Simulation summary

(0001)-oriented C40 tantalum digermanide surface, 4.5 Å slab / DFT (PBEsol) / work function φ: 4.38 eV
Ga3AsSb2 (P3m1), (11-20) surface, 4.2 Å film / DFT (PBEsol) / valence band maximum below the vacuum level: 4.96 eV
Mn-Fe-Ni compound MnFeNi (P3m1, trigonal), (11-20)-oriented surface, 4.9 Å slab / DFT (PBEsol) (remark: doubtful) / average nearest-neighbour interatomic distance: 2.282 Å / film thickness t from the outermost nuclear positions: 3.491 Å / shortest interatomic distance d_min: 2.249 Å
lonsdaleite (carbon) (P63/mmc, hexagonal) / SCC-DFTB (tight binding) / calculated largest gap near EF: 6.644 eV / calculated HOMO-LUMO gap: 6.644 eV; vs experimental value: C (diamond, Fd-3m): band gap = 5.3 eV (298 K)
2H-germanium, substitutional silicon impurity (Si_Ge), 1 of 36 replaced / DFT (PBEsol) / ΔE_sub: 0.08 eV
ordered Pt2Ge0.5Si0.5 (Cmmm, orthorhombic), neutral antisite silicon on the germanium sublattice (Si_Ge), 24-atom supercell / DFT (r2SCAN) / near-Fermi-level density of states (DOS, window half-width ≈ 0.4 eV): 0.252 states/eV per atom
YScInN3 (yttrium scandium indium nitride) (Imm2, orthorhombic) / PET-OMAD-S (machine-learned potential) / arithmetic mean of the Voigt and Reuss shear moduli: 99.44 GPa / isotropic Young's modulus in the Voigt–Reuss–Hill (VRH) scheme: 249.8 GPa / isotropic Poisson ratio (VRH): 0.256 / polycrystalline P-wave velocity: 6.915 km s⁻¹ / vt (polycrystal): 3.961 km s⁻¹ / Debye temperature ΘD from the average sound velocity: 561.6 K
TaWS4 (tantalum tungsten sulfide) (P-6m2, hexagonal), neutral tungsten vacancy (V_W), 24-atom supercell / DFT (LDA) / near-Fermi-level density of states (DOS, window half-width ≈ 0.4 eV): 0.654 states/eV per atom
1T-hafnium(IV) selenide, nanosheet, thickness of 2 layers / DFT (PBEsol) / valence band maximum below the vacuum level: 5.53 eV
TiCrCl6 (C2), sheet, 2 layers / rev-vdW-DF2 / CBM depth below vacuum: 5.33 eV
WMnAs (tungsten manganese arsenide) (P4/nmm, tetragonal) / MACE-MPA-0 (machine-learned potential) / elastic stiffness c11: 147.4 GPa / elastic stiffness c12: 113.4 GPa / elastic stiffness c13: 111.7 GPa / elastic stiffness c33: 346.7 GPa / elastic stiffness c44: -93.28 GPa
Hf4S4TeSe3, sheet / DFT (PBEsol) (remark: doubtful: the cell and its end members may not have kept one structure) / ΔE_mix vs. isostructural 2D HfSTe and 2D HfSSe: 1.705 meV atom⁻¹
ordered In0.5Al0.25Ga0.25P0.75As0.25 (Pm, monoclinic) / HSE06+D3(BJ) / calculated bandgap energy: 1.14 eV
(010)-oriented ordered Ge0.5Si0.5O2 surface (P21/c, monoclinic), 4.3 Å slab / HSE06@PBE / valence band maximum below the vacuum level: 10.02 eV
(110)-oriented tetragonal moly disilicide surface, 13.5 Å slab / DFT (PBE) / N(EF): 0.310 states/eV per atom
WSSe, phosphorus atom occupying a sulfur lattice site (P_S) in a sheet, 1 of 12 replaced / PBE0@PBE (remark: doubtful) / valence band maximum below the vacuum level: 6.28 eV
W-Pt-Ni compound WPtNi (Imm2, orthorhombic), (010)-oriented surface, 9.4 Å slab / DFT (PBEsol) / average nearest-neighbour interatomic distance: 2.583 Å / film thickness t from the outermost nuclear positions: 7.509 Å / shortest interatomic distance d_min: 2.559 Å
(110)-oriented Pb6S3SeTe2 surface (P2/m, monoclinic), 3.8 Å slab / PBE0@PBE / calculated bandgap energy: 1.68 eV
rock-salt aluminium arsenide (Fm-3m, cubic) / SCAN / near-Fermi-level density of states (DOS, window half-width ≈ 0.4 eV): 0.336 states/eV per atom
(010)-oriented BiSbSe3 surface (Cc, monoclinic), 11.2 Å slab / rSCAN / valence band maximum below the vacuum level: 5.14 eV
TiNbAlC (titanium niobium aluminum carbide) (P-3m1, trigonal), (10-10)-oriented surface, 5.3 Å slab / DFT (PBE) / work function φ: 4.30 eV
Ba3Al2Si2 (Immm), (010) surface, 10.0 Å film / DFT (r2SCAN) (remark: doubtful: it includes the strain energy of another functional's geometry) / surface energy γ: 0.76 J/m2
BiSbSeTe2 (P1, triclinic), neutral antisite antimony on the bismuth sublattice (Sb_Bi) (next to 4 Se and 2 Te), 30-atom supercell / DFT (PBEsol) / average outward relaxation of the first-neighbor shell around the defect: -0.055 Å / largest atomic shift in the host crystal: 0.095 Å
In2NP (Pmc21), (110) surface, 10.0 Å film / r2SCAN+D4 / calculated smallest direct gap: 0.969 eV
Ta2PdS6 (tantalum palladium sulfide) (C2/m, monoclinic) / PBE+D3(BJ) / near-Fermi-level density of states (DOS, window half-width ≈ 0.4 eV): 0.140 states/eV per atom
MoSSe (Cm, monoclinic), nanosheet, thickness of 2 layers / DFT (LDA) (remark: doubtful) / CBM depth below vacuum: 3.82 eV
FeNiB2 (iron nickel boride) (Pmn21, orthorhombic), (010)-oriented surface, 10.4 Å slab / DFT (LDA) (remark: doubtful) / near-Fermi-level density of states (DOS, window half-width ≈ 0.2 eV): 0.765 states/eV per atom
Si5C (I-4m2, tetragonal), germanium atom occupying a silicon lattice site (Ge_Si) (site 2 of 3), 1 of 45 replaced / DFT (PBEsol) / near-Fermi-level density of states (DOS, window half-width ≈ 0.4 eV): 0.107 states/eV per atom
vacancy-ordered double perovskite cesium hexachlorostannate(IV) (Fm-3m, cubic), tellurium atom occupying a tin lattice site (Te_Sn), 1 of 4 replaced / DFT (PBEsol) / calculated largest gap near EF: 2.381 eV / calculated HOMO-LUMO gap: 2.381 eV; vs experimental value: undoped Cs2SnCl6 (cubic vacancy-ordered perovskite, Fm-3m): optical gap = 4.4 eV (powder, optical absorption)
(010)-oriented ordered W0.75Mo0.25Si2 surface (Cmmm, orthorhombic), 11.8 Å slab / DFT (PBE) / surface energy γ: 2.45 J/m2
AlN (F-43m) / HSE06@PBE / calculated bandgap energy: 4.62 eV; vs experimental value: band gap = 5.4 eV (zincblende, 298 K)
InGaBP3 (P3m1, trigonal), neutral antisite gallium on the phosphorus sublattice (Ga_P) (next to 3 B), 24-atom supercell / DFT (PBEsol) / average outward relaxation of the first-neighbor shell around the defect: 0.135 Å / largest atomic shift in the host crystal: 0.138 Å